Computed values

crystal & space group & functional & theoretical VBM–CBM gap [eV] & experiment \\
\hline
Cs2RbYF6 & P2_1/c & hybrid DFT (HSE06) & 8.54 & - \\
Cs3V2O5F4 & P1 & hybrid DFT (HSE06) & 3.96 & - \\
Ba3O(CO4) & C2/c & DFT (r2SCAN) & 4.14 & - \\
Sc2ClF5 & Amm2 & hybrid DFT (HSE06) & 6.21 & - \\
LiBa3Cu2P3 & P-62m & hybrid DFT (HSE06) & 0.91 & - \\
CdAs & P4_2/mnm & DFT (r2SCAN) & 0.13 & - \\
indium hydroxide (In(OH)3) & Cc & DFT (r2SCAN) & 3.57 & In(OH)3 (cubic, Im-3): band gap = 4.99 eV (powder, UV-vis diffuse reflectance) \\
Li3YSb2 & P-3m1 & DFT-PBE & 0.00 & - \\
lithium cuprate (Li2CuO2) & Immm & hybrid DFT (HSE06) & 3.47 & - \\
CsN3 & C2/m & hybrid DFT (HSE06) & 5.58 & - \\
CuAu-ordered copper aluminum diselenide & P-4m2 & hybrid DFT (HSE06) & 1.91 & CuAlSe2 (I-42d): band gap = 2.61 eV (diffuse reflectance) \\
Eu2AtF3 & P-3m1 & r²SCAN+rVV10 & 1.08 & - \\
AgIn3Sb2Te2 & Cm & hybrid DFT (HSE06) & 0.15 & - \\
MgVO3 & Cmcm & DFT (r2SCAN) & 1.91 & - \\
Pt7Ga3 & C2/m & DFT-PBE & 0.00 & - \\
Rb4SnSeCl4 & C2/m & r²SCAN+rVV10 & 2.01 & - \\